According to MS2, Al3Ru3W2 (space group P-6m2, hexagonal) has a volume of 14.2 Å³ per atom.
According to HSE06 hybrid DFT, Ga2InNi3Ti3 (space group Amm2, orthorhombic) has a computed band gap of 0.00 eV.
According to PET-OMAD-S (machine-learned potential), Al7Cu (space group Pmmm, orthorhombic) has a formation energy of -0.01 eV per atom.
At the DFT (PBEsol) level, Sn4CdZn3Ba4 (space group Imm2, orthorhombic) shows a formation energy of -0.55 eV per atom.
According to HSE06+D3(BJ), TiHfSe2Te2 (space group P-3m1, trigonal) (uniaxial [11-20] strain of +0.5%) has a volume of 23.8 Å³ per atom.
According to r2SCAN+D4, Ga8P7As (space group P3m1, trigonal) has a computed smallest direct gap of 1.459 eV.
At the r2SCAN meta-GGA level, InLu2La (space group P4/mmm, tetragonal) shows a volume of 29.2 Å³ per atom.
According to BEEF-vdW, LiYPdSn (space group F-43m) has a computed band gap of 0.21 eV.
According to PBEsol+DMFT, RhP (rhodium monophosphide) (space group Cmcm, orthorhombic) has a computed band gap of 0.00 eV. Experiment gives RhP (phase not stated) a band gap of 0 eV (a metal, no gap).
At the SevenNet-l3i5 (machine-learned potential) level, AlGa3N3As (space group Cm) shows a volume of 13.9 Å³ per atom.
According to r2SCAN meta-GGA, PdBaO3 (space group C2/m, monoclinic) has a formation energy of -1.65 eV per atom.
According to optB86b-vdW, InGaAl4P2As4 (space group Cm) has a hole mass (harmonic mean over directions) of 0.227 m_e.
According to MS1, MoCr3W2 (space group Amm2, orthorhombic) has a density of states within about 0.2 eV of the Fermi level of 0.585 states/eV per atom.
According to r2SCAN meta-GGA, Pd7V (space group I4/mmm, tetragonal) has a formation energy of -0.18 eV per atom.
According to DFT (PBEsol), Si2CGe (space group Pmm2, orthorhombic) (remark: doubtful: the k-mesh, or the interpolation on it, may be too coarse) has a density of states within about 0.2 eV of the Fermi level of 0.200 states/eV per atom, a mean Fermi velocity of 5.973 10⁵ m/s, a Drude plasma energy (mean over directions) of 3.820 eV and a resistivity times mean free path, ρλ (mean over directions) of 23.20 10⁻¹⁶ Ω m².
At the GW (G0W0@PBE) level, γ-copper(I) iodide (at 0.5 GPa) shows a computed band gap of 2.18 eV. When CuI (F-43m) at ambient pressure is measured, the band gap is 2.95 eV (298 K).
At the DFT (PBEsol) level, Mg2Cd2SSe2Te (space group Amm2) (remark: doubtful) shows a static dielectric constant of 9.1.
At the DFT (PBEsol) level, Al5CuRh4 (space group P4/mmm, tetragonal) shows a resistivity at 300 K of 5.9 μΩ cm.
According to HISS, Mo3CrZrTi (space group R3m, rhombohedral) has an elastic constant C44 of 65.46 GPa, a Poisson's ratio (Hill average) of 0.347, a longitudinal speed of sound in a polycrystal of 6.218 km/s, a transverse speed of sound in a polycrystal of 3.006 km/s and an elastic Debye temperature of 395.9 K.
According to DFT-LDA, Ni3In (space group Pm-3m) (-1.2% uniaxial strain along [001]) has a net magnetic moment of 0.16 μB per atom.
At the r2SCAN+D3(BJ) level, Ba2In2O5 (barium indate) (space group I-42m, tetragonal) shows a formation energy of -2.29 eV per atom.
At the DFT (PBEsol) level, NiRhCaGe2 (space group I-4m2, tetragonal) shows a lowest optical phonon at the zone centre (negative if imaginary) of 124.2 cm⁻¹.
According to PBE0, cubic perovskite cesium calcium bromide (+1% uniaxial deformation along [001], cell otherwise fixed) has a computed smallest direct gap of 6.658 eV.
At the HSE06 hybrid DFT level, WVSe2Te2 (space group P3m1, trigonal) (remark: doubtful: it includes the strain energy of another functional's geometry) shows a formation energy of -0.50 eV per atom.
At the DFT (PBEsol) level, vacancy-ordered double perovskite cesium hexachloroplatinate (at 3 GPa) (remark: without LO-TO splitting) shows a highest zone-center phonon frequency of 344 cm⁻¹. When Cs2PtCl6 (Fm-3m) at ambient pressure is measured, the highest zone-centre phonon is 338.9 cm⁻¹ (low-temperature Raman).
At the DFT-LDA level, Nb3WSi3Ge (space group Pm, monoclinic) shows a computed band gap of 0.00 eV.
According to DFT (PBEsol), WNbSiGe (space group Pmm2) has an elastic Debye temperature of 317.5 K.
At the MACE-MPA-0 (machine-learned potential) level, PbCdAgNaO4 (space group I-4, tetragonal) shows a formation energy of -0.99 eV per atom.
According to DFT (PBEsol), Sc6In3P2N (space group C2/m) has a longitudinal speed of sound in a polycrystal of 5.347 km/s, a transverse speed of sound in a polycrystal of 3.005 km/s and an elastic Debye temperature of 368.3 K.
According to r2SCAN+D3(BJ), Sc2Ga2AlN5 (space group R3m) (remark: without LO-TO splitting) has a highest zone-center phonon frequency of 740 cm⁻¹.
At the r2SCAN meta-GGA level, NbTaBaF6 (space group P312, trigonal) (remark: doubtful) shows a hole mass (harmonic mean over directions) of 0.216 m_e.
According to PBEsol+SOC, MoY3O6 (space group R-3, rhombohedral) has a largest spin moment on one atom of 0.033 μB.